DFT (LDA) predicts that Pb₂Ge₂Se₃Te₃ (Cm, no. 8) (+1.5% uniaxial strain parallel to [010]) has an atomic volume of 26.4 Å³/atom. PET-MAD-S 1.6 (machine-learned potential) predicts that ordered Ga₀.₅Al₀.₅N (P3m1, no. 156) (+2% uniaxial strain parallel to [1-100]) has an atomic volume of 11.0 Å³/atom. PET-OMat-S (machine-learned potential) predicts that Mn₅Nb₅Si₆ (P31m, no. 157) (pressure: 2 GPa) has an atomic volume of 14.3 Å³/atom. Stillinger-Weber (force field) predicts that Zn₂HgCdTe₄ (Cm, no. 8) (+3% uniaxial strain parallel to [010]) has an atomic volume of 31.3 Å³/atom. PW91 gives Sn₂CaLi (F-43m, no. 216) an atomic volume of 26.6 Å³/atom. PBE+D3(BJ) gives CdI2-type PtSe₂ an atomic volume of 19.8 Å³/atom. In experiments on it, the volume is 20.18 Å³/atom (diffraction). MACE-MPA-0 (machine-learned potential) predicts that Ni₇Co₂Fe₃ (Pmm2, no. 25) has an atomic volume of 11.2 Å³/atom. DFT-PBEsol gives MnCd₃As₂I₂ (P3m1, no. 156) (+1% uniaxial strain parallel to [1-100]) an atomic volume of 32.0 Å³/atom. MACE-MPA-0 (machine-learned potential) predicts that Cu₅In₃O₄ (Pm, no. 6) (pressure: 3 GPa) has an atomic volume of 15.1 Å³/atom. rev-vdW-DF2 predicts that rock-salt TiN (Fm-3m) has an atomic volume of 9.5 Å³/atom. Experimentally, it has a volume of 9.51 Å³/atom (diffraction). DFT-PBE predicts that rock-salt HfC (Fm-3m, no. 225) ((001) biaxial strain, ε = -0.5%) has an atomic volume of 12.4 Å³/atom. revTPSS predicts that PdTe₂ (P-3m1, no. 164) (pressure: 6 GPa) has an atomic volume of 22.5 Å³/atom. In the lab, PdTe2 (P-3m1) at ambient pressure shows a volume of 23.90 Å³/atom (113 K, diffraction). PET-OMat-S+D3(BJ) (machine-learned potential) predicts that AlLiI₄ (P-4m2, no. 115) has an atomic volume of 33.1 Å³/atom. DFT-r2SCAN gives WTaN₂ (Cm, no. 8) ((001) biaxial strain, ε = +0.8%) an atomic volume of 12.4 Å³/atom. DFT-r2SCAN predicts that CaTiO2Se (Pmm2) has an atomic volume of 16.4 Å³/atom. DFT-r2SCAN gives Al₂Ga₃InN₆ (Cm, no. 8) (+1% uniaxial strain parallel to [010]) an atomic volume of 11.7 Å³/atom. PET-OMAD-S (machine-learned potential) gives Nb₄TaZrN₆ (P3m1, no. 156) (pressure: 10 GPa) an atomic volume of 10.4 Å³/atom. MACE-MPA-0+D3(BJ) (machine-learned potential) predicts that demicheleite-(Cl) (BiSCl) (Pnma) (remark: doubtful: it relaxed to a cell whose proportions differ from the given one's by over 8%) has an atomic volume of 26.3 Å³/atom. As measured, BiSCl (Pnma) has a volume of 25.79 Å³/atom (diffraction). MACE-MPA-0 (machine-learned potential) predicts that TaRuIrCo (Pmmm) has an atomic volume of 14.1 Å³/atom. r²SCAN+rVV10 gives PdCo₃Fe₄ (Im-3m, no. 229) an atomic volume of 12.0 Å³/atom. PET-OMat-S (machine-learned potential) predicts that 3C-SiC has an atomic volume of 10.5 Å³/atom. Experiment gives it a volume of 10.35 Å³/atom (diffraction). PBE+D3(BJ) predicts that tetragonal GeS₂ (I-42d, no. 122) ((110) biaxial strain, ε = -0.5%) has an atomic volume of 23.0 Å³/atom. In the lab, unstrained GeS2 (I-42d) shows a volume of 22.88 Å³/atom (diffraction). DFT-PBEsol gives IrRu₃ (Imm2, no. 44) ((100) biaxial strain, ε = -1.6%) an atomic volume of 13.2 Å³/atom. Stillinger-Weber (force field) gives wurtzite ZnS (hexagonal wurtzite as starting point) an atomic volume of 19.8 Å³/atom. Experimentally, it has a volume of 19.81 Å³/atom (diffraction). PET-MAD-S 1.6+D3(BJ) (machine-learned potential) gives HfSi₅N₈ (Pm, no. 6) ((001) biaxial strain, ε = +1.2%) an atomic volume of 11.5 Å³/atom. PET-MAD-S 1.6 (machine-learned potential) predicts that HfZrTiN3 (P3m1) has an atomic volume of 11.1 Å³/atom. PBE+U gives Rb2Nb4V2O13 (C2/m) an atomic volume of 14.9 Å³/atom. DFT-PBEsol gives Zn₆S₃SeTe₂ (P3m1, no. 156) ((0001) biaxial strain, ε = +1.6%) an atomic volume of 23.1 Å³/atom. DFT-PBEsol predicts that In₆Se₇ (P2₁/m, no. 11) has an atomic volume of 25.1 Å³/atom. Experiment gives In6Se7 (P21) a volume of 25.55 Å³/atom (diffraction). MACE-MPA-0 (machine-learned potential) predicts that Zn₂CdMgO₄ (P3m1, no. 156) has an atomic volume of 13.4 Å³/atom. DFT-PBE gives InGaZnO4 (R3m) an atomic volume of 12.3 Å³/atom. DFT (LDA) predicts that Cs2CdPbF6 (Fm-3m) has an atomic volume of 18.9 Å³/atom.